According to r2SCAN+rVV10, 41.7 cation% Sc-doped layered hexagonal AlN (buckling suppressed, dopants filling complete columns parallel to c) (unstrained Al28Sc20N48 supercell) has an a of 3.450 Å and a lattice constant c of 4.352 Å.
At the r2SCAN+rVV10 level, polar orthorhombic Hf0.5Zr0.5O2 (space group 29) with cation-site Sm at 18.8% and compensating O vacancies on 4.69% of the O sublattice (unstressed, disorder represented by a single Hf13Zr13Sm6O61 quasirandom cell) (remark: not checked against measurements; the polar phase is strongly distorted; a more distorted form of the stress-free polar phase is lower) shows an a of 5.265 Å, a lattice parameter b of 5.153 Å and a lattice constant c of 5.163 Å.
According to DFT (LDA), wurtzite-structure AlN alloyed with B at 8.33% cation-site occupancy, B atoms filling entire columns along c (unstrained Al44B4N48 supercell) (remark: not checked against measurements) has an a of 3.047 Å and a lattice constant c of 4.868 Å.
According to DFT (LDA), an anatase TiO2 supercell of 16 formula units with 4 Ti replaced by Al and 2 O vacancies (lowest-energy configuration found, relaxed to zero stress, space group P-1, parent anatase axes with a ≤ b) (remark: not checked against measurements; a lower form of the anatase cell exists) has a lattice constant a of 3.507 Å, a b of 3.772 Å, a lattice parameter c of 9.907 Å, a formula-unit volume of 32.47 Å³ and a largest cell-angle deviation Δθ_max from 90° of 7.6 degrees.
At the DFT-PBEsol level, polar orthorhombic (Pca21) Hf0.5Zr0.5O2 with La on 6.25% of the cation sites and compensating vacancies on 1.56% of the O sites ((001) film at +1% biaxial strain, one quasi-random Hf15Zr15La2O63 cell) (remark: not checked against measurements) shows an a of 5.324 Å, a lattice parameter b of 5.111 Å and a lattice constant c of 5.070 Å.
At the DFT (LDA) level, wurtzite-type Al0.75Sc0.25N containing Zr at 6.25% of cation sites and charge-balancing cation vacancies at 2.08% of cation sites ((0001) film, +3% epitaxial strain, one Al32Sc12Zr3N48 SQS supercell) (remark: not checked against measurements) shows an a of 3.358 Å and a lattice constant c of 4.617 Å.
According to r2SCAN+rVV10, wurtzite GaN with 8.33% Sc on the cation sublattice ((0001) film, 0% epitaxial strain, one Ga44Sc4N48 SQS supercell) (remark: not checked against measurements) has an a of 3.205 Å and a lattice constant c of 5.188 Å.
According to DFT-PBEsol, perovskite SrTiO3 with 1 Sc for Ti and 1 interstitial H in 4 formula units (lowest arrangement found, stress-free, space group P1, pseudocubic axes a ≤ b ≤ c) (remark: not checked against measurements) has a lattice constant a of 3.849 Å, a b of 3.929 Å, a lattice parameter c of 4.057 Å, a formula-unit volume of 61.33 Å³, an average cation–anion–cation bond angle between linked octahedra of 166.2 degrees and a largest cell-angle deviation Δθ_max from 90° of 0.2 degrees.
According to DFT-r2SCAN, planar-constrained hexagonal h-GaN with 41.7% of the cations replaced by Sc (unstressed, disorder represented by a single Ga28Sc20N48 quasirandom cell) has an a of 3.492 Å and a lattice constant c of 4.533 Å.
At the DFT-HSE06 level, wurtzite ZnS with Ca on 16.7% of the cation sites (stress-free, one quasi-random Zn40Ca8S48 cell) (remark: not checked against measurements) shows an a of 3.954 Å and a lattice constant c of 6.347 Å.
According to DFT-r2SCAN, planar-constrained hexagonal h-Ga0.75Sc0.25N with 12.5% of the cations replaced by Gd (unstressed, disorder represented by a single Ga30Sc12Gd6N48 quasirandom cell) (remark: not checked against measurements) has an a of 3.507 Å and a lattice constant c of 4.692 Å.
At the DFT-PBEsol level, Ruddlesden-Popper Sr4Ti3O10 with Ti-site Sn substitution (x = 1/2 per formula unit) (C2/m, zero stress, ideal RP cell axes, a ≤ b) (remark: not checked against measurements) shows a lattice constant a of 3.901 Å, a b of 3.901 Å, a lattice parameter c of 28.268 Å, a formula-unit volume of 215.13 Å³ and an average cation–anion–cation bond angle between linked octahedra of 173.2 degrees.
According to DFT-PBEsol, planar-constrained hexagonal h-AlN with 16.7% of the cations replaced by Yb (unstressed, disorder represented by a single Al40Yb8N48 quasirandom cell) (remark: not checked against measurements) has an a of 3.398 Å and a lattice constant c of 4.321 Å.
According to DFT-r2SCAN, polar orthorhombic ZrO2 (space group 29) with cation-site Lu at 6.25% and compensating O vacancies on 1.56% of the O sublattice ((001) film, +2% epitaxial strain, one Zr30Lu2O63 SQS supercell) (remark: not checked against measurements) has an a of 5.395 Å, a lattice parameter b of 5.184 Å and a lattice constant c of 5.063 Å.
At the DFT (LDA) level, sphalerite-type GaN with Zn and Ti occupying 25% and 25% of the cation sublattice, respectively (unstressed, disorder represented by a single Ga24Zn12Ti12N48 quasirandom cell) (remark: not checked against measurements) shows an a of 4.492 Å.
At the DFT-PBEsol level, wurtzite Al0.67Sc0.33N with Mg on 2.08% of the cation sites and O on 2.08% of the anion sites (stress-free, one quasi-random Al31Sc16MgN47O cell) (remark: not checked against measurements) shows an a of 3.275 Å and a lattice constant c of 4.967 Å.
According to DFT-PBEsol, anatase TiO2:Ca,Ta (1 Ca and 2 Ta at Ti sites, 8-formula-unit cell) (most stable of the configurations tested, unstressed, P1 space group, axes in the ideal anatase setting with a ≤ b) (remark: not checked against measurements) has a lattice constant a of 3.783 Å, a b of 3.857 Å, a lattice parameter c of 10.259 Å, a formula-unit volume of 37.43 Å³ and a largest cell-angle deviation Δθ_max from 90° of 0.3 degrees.
According to DFT (LDA), TiO2 in the anatase structure with Ti-site substitution of 3 Si per 8 f.u. (single stress-free SQS cell, P2, axes as in undistorted anatase, a ≤ b) (remark: not checked against measurements) has a lattice constant a of 3.646 Å, a b of 3.646 Å, a lattice parameter c of 9.070 Å, a formula-unit volume of 30.15 Å³ and a largest cell-angle deviation Δθ_max from 90° of 0.1 degrees.
At the r2SCAN+rVV10 level, wurtzite GaN alloyed with Sr and Hf at 4.17% and 4.17% of the cation sites, respectively (unstressed, disorder represented by a single Ga44Sr2Hf2N48 quasirandom cell) (remark: not checked against measurements) shows an a of 3.227 Å and a lattice constant c of 5.217 Å.
According to r2SCAN+rVV10, planar-constrained hexagonal h-AlN with 50% of the cations replaced by Lu (unstressed, disorder represented by a single Al24Lu24N48 quasirandom cell) (remark: not checked against measurements) has an a of 3.580 Å and a lattice constant c of 4.551 Å.
At the DFT-PBEsol level, H-doped perovskite BaTiO3 (2 interstitial H, 1 Ba-site vacancy in 8 formula units) (lowest-energy configuration found, zero stress, space group P1, pseudocubic axes with a ≤ b ≤ c) (remark: not checked against measurements) shows a lattice constant a of 3.942 Å, a b of 4.009 Å, a lattice parameter c of 4.027 Å, a formula-unit volume of 63.64 Å³, an average cation–anion–cation bond angle between linked octahedra of 171.4 degrees and a largest cell-angle deviation Δθ_max from 90° of 0.2 degrees.
When Ca1 Ir1 Si3 (I4mm) is measured, a = 4.183, c = 9.873 Å (tetragonal, noncentrosymmetric CeRhSi3 type, 100 K, synchrotron powder XRD). At the DFT-r2SCAN level, Ca1 Ir1 Si3 (I4mm) shows a lattice constant a of 4.186 Å and a lattice parameter c of 9.877 Å.
At the DFT-PBEsol level, planar-constrained hexagonal h-GaN with 25% of the cations replaced by Sc (epitaxially strained to the (0001) plane of the wurtzite phase at -3% biaxial strain, single Ga36Sc12N48 SQS) (remark: not checked against measurements) shows an a of 3.170 Å and a lattice constant c of 5.521 Å.
At the DFT (LDA) level, sphalerite-type GaN with Zn and Zr occupying 8.33% and 8.33% of the cation sublattice, respectively (unstressed, disorder represented by a single Ga40Zn4Zr4N48 quasirandom cell) (remark: not checked against measurements) shows an a of 4.502 Å.
At the DFT (LDA) level, cubic zinc-blende Al0.67Sc0.33N with Hf substituted on 6.25% of the cation sites and 2.08% of the cation sites left vacant for charge compensation (unstressed, disorder represented by a single Al28Sc16Hf3N48 quasirandom cell) (remark: not checked against measurements) shows an a of 4.538 Å.
According to r2SCAN+rVV10, polar orthorhombic HfO2 (space group 29) with cation-site Fe at 12.5% and compensating O vacancies on 3.12% of the O sublattice (unstressed, disorder represented by a single Hf28Fe4O62 quasirandom cell) (remark: not checked against measurements) has an a of 5.222 Å, a lattice parameter b of 5.003 Å and a lattice constant c of 5.044 Å.
At the DFT-PBEsol level, In-doped wurtzite AlN with In on 25% of cation sites, filling adjacent (0001) planes one after another (unstrained Al36In12N48 supercell) (remark: not checked against measurements) shows an a of 3.206 Å and a lattice constant c of 5.230 Å.
At the DFT-r2SCAN level, wurtzite AlN alloyed with Zn and Si at 16.7% and 16.7% of the cation sites, respectively ((0001) film, -3% epitaxial strain, one Al32Zn8Si8N48 SQS supercell) (remark: not checked against measurements) shows an a of 3.009 Å and a lattice constant c of 5.083 Å.
At the r2SCAN+rVV10 level, Al-substituted rutile TiO2 with interstitial hydrogen (8-f.u. supercell, 1 Al_Ti, 1 H_i) (coherent epitaxial (101) film on SnO2, most stable of the arrangements tested, P1 structure, in the ideal rutile frame) (remark: not checked against measurements; for one orientation of the dopants) shows a lattice constant a of 4.810 Å, a b of 4.687 Å, a lattice parameter c of 2.918 Å, a formula-unit volume of 32.83 Å³ and a largest cell-angle deviation Δθ_max from 90° of 3.5 degrees.
At the DFT-PBEsol level, nonpolar layered hexagonal AlN with its layers held flat and magnesium substituting for 2.08% of the cations and oxygen for 2.08% of the anions (unstressed, disorder represented by a single Al47MgN47O quasirandom cell) (remark: not checked against measurements) shows an a of 3.304 Å and a lattice constant c of 4.148 Å.
At the DFT (LDA) level, rock salt GaN with Ca on 8.33% of the cation sites and Ge on 8.33% of the cation sites (stress-free, one quasi-random Ga40Ca4Ge4N48 cell) (remark: not checked against measurements) shows an a of 4.238 Å.
According to DFT-r2SCAN, layered hexagonal (held flat) Al0.75Sc0.25N with O on 6.25% of the anion sites and compensating vacancies on 2.08% of the cation sites (stress-free, one quasi-random Al35Sc12N45O3 cell) (remark: not checked against measurements) has an a of 3.400 Å and a lattice constant c of 4.244 Å.